Computed values

Calculations on TaW (R3̄m, no. 166) with GGA-PBE yield a formation energy from the elements of 0.33 eV atom⁻¹.
Experimentally, unstrained FeCl2 (R-3m) has a volume of 21.91 Å³/atom (diffraction). Calculations on 1T-FeCl2 (P-3m1) (-1% biaxial strain in the (0001) plane) with rev-vdW-DF2 yield an average volume per atom of 20.0 Å^3/atom.